Simulation summary

γ-TeO₂, [010], [100] shear strain component = +2.25%
functional: optB88-vdW
remark: doubtful
average electron effective mass: 0.73 m0

NpIn₃ in Pm3̄m
functional: optPBE-vdW
largest single-site spin moment (m_max): 4.068 μB
observed: ordered moment 1.5 μB (for Np, 4 K, Mössbauer spectroscopy)

Pd₄Ag₅ in C2/m, -1.5% equibiaxial strain in (001)
functional: EAM (force field)
mean atomic volume: 15.7 Å^3/atom

ordered PbHg₂S₀.₅Se₂.₅ in P3m1
functional: DFT-HSE06
formation energy: -0.31 eV atom⁻¹

ZnTl₃AsSe₄ in P1, +0.5% equibiaxial strain in (001)
functional: DFT-HSE06
longest Tl–neighbour distance in the first coordination sphere: 2.719 Å
out-of-plane strain normal to (001): -0.320 %

In₃AlNAs₃ in R3m
functional: DFT-r2SCAN
unit-cell parameter a: 4.037 Å
length of lattice vector c: 40.33 Å
crystal density: 5.340 g/cm³
mean distance to the closest neighbouring atom: 2.425 Å

V₂Cu₅Ni in P4̄m2
functional: DFT-PBEsol
DOS within ~0.2 eV of E_F: 0.766 states/eV per atom

PbBiSe₂F in P4/nmm, using the BaBiSe₂F cell parameters
functional: MS2
average electron effective mass: 0.17 m0

IrPb in P63/mmc
functional: DFT-r2SCAN
bulk modulus B: 142 GPa

In₇Te in Fm3̄m, uniaxially strained by +0.8% along [111]
functional: PET-OMat-S (machine-learned potential)
mean atomic volume: 29.0 Å^3/atom

Co₄Al₃Ni in Immm
functional: SevenNet-l3i5 (machine-learned potential)
remark: without LO-TO splitting
highest Γ-point phonon frequency: 364 cm^-1

ordered Ti₀.₈Zr₀.₂Fe in P4/mmm
functional: DFT-PBEsol
DOS within ~0.2 eV of E_F: 0.424 states/eV per atom
G_Hill: 87.89 GPa
E_Hill: 230.1 GPa
C11: 379.4 GPa
C12: 100.7 GPa
C13: 118.4 GPa

Ba₂CaMoO₆ in I4/m
functional: DFT-HSE06
calculated bandgap: 3.58 eV

AgLuS₂ in R3̄m
functional: DFT-PBEsol
bulk modulus B: 80 GPa

YSi₂ in C2/m
functional: DFT-r2SCAN
shortest interatomic distance involving Y: 2.944 Å

TiSe in Pnma, +0.8% uniaxial strain along [001]
functional: DFT-r2SCAN
longest Se–neighbour distance in the first coordination sphere: 2.808 Å
mean strain normal to the load axis: -0.223 %

ordered ZrS₁.₅Se₀.₅, atomically thin sheet
functional: DFT (LDA)
electron affinity: 5.52 eV

CrCo₂ in Cmcm, -2% equibiaxial strain in (001)
functional: r²SCAN-L
DOS within ~0.2 eV of E_F: 1.125 states/eV per atom

Sr₄Au₃Sb in I4/mmm, +2% equibiaxial strain in (001)
functional: PET-OMAD-S (machine-learned potential)
mean atomic volume: 28.6 Å^3/atom

AlBN2 in R3m
functional: DFT-PBEsol
crystal density: 3.333 g/cm³
mean distance to the closest neighbouring atom: 1.642 Å
unit-cell parameter a: 2.847 Å
length of lattice vector c: 14.01 Å
mean distance between the aluminum site and the 4 closest atoms: 1.824 Å

In₂Al₅As₄Sb₃ in R3m, uniaxially strained by -0.75% along [0001]
functional: DFT-HSE06
calculated direct band gap: 0.376 eV

C₁₄H₈Se₂ in Pbca, at 2 gigapascals
functional: HISS
calculated bandgap: 3.29 eV

WIr2Co in Amm2
functional: DFT-r2SCAN
calculated bandgap: 0.00 eV

NbCo₂ in P6₃/mmc, -0.8% equibiaxial strain in (0001)
functional: DFT-HSE06
calculated bandgap: 0.00 eV
observed: unstrained NbCo2 (MgCu2 type, Fd-3m): band gap 0 eV (a metal, no gap)

MnGa₂Al₆ in P6̄2m
functional: DFT-PBEsol
formation energy: -0.08 eV atom⁻¹

Fe₂Al₂Si in P3̄m1
functional: MACE-MPA-0 (machine-learned potential)
wavenumber of the lowest-lying optical phonon at the Brillouin zone centre (negative if imaginary): 149.8 cm^-1

Zr₃Au₃Zn₃Al₂Ga in P1̄, using the Ti₃Au₃Zn₃Al₂Ga cell parameters
functional: DFT-HSE06
DOS within ~0.4 eV of E_F: 0.357 states/eV per atom

TiPt₂Se₅Te in Cm, using the ZrPt₂Se₅Te cell parameters
functional: DFT-HSE06
calculated direct band gap: 0.782 eV

C₂N₂Te₄ in P2₁/c
functional: PET-MAD-S 1.6+D3(BJ) (machine-learned potential)
wavenumber of the lowest-lying optical phonon at the Brillouin zone centre (negative if imaginary): 15.17 cm^-1

Ge₂H₁₂B₂N₂ in P2₁/c
functional: DFT-HSE06
calculated direct band gap: 5.126 eV

In₃AsSb₂ in P3̄m1, P3̄m1 atomic arrangement with 17% mixed pairs
functional: DFT-r2SCAN
mean atomic volume: 26.5 Å^3/atom

Mo₂NiCo in P4/mmm, using the Mo₂RhCo cell parameters
functional: vdW-DF-cx
calculated bandgap: 0.00 eV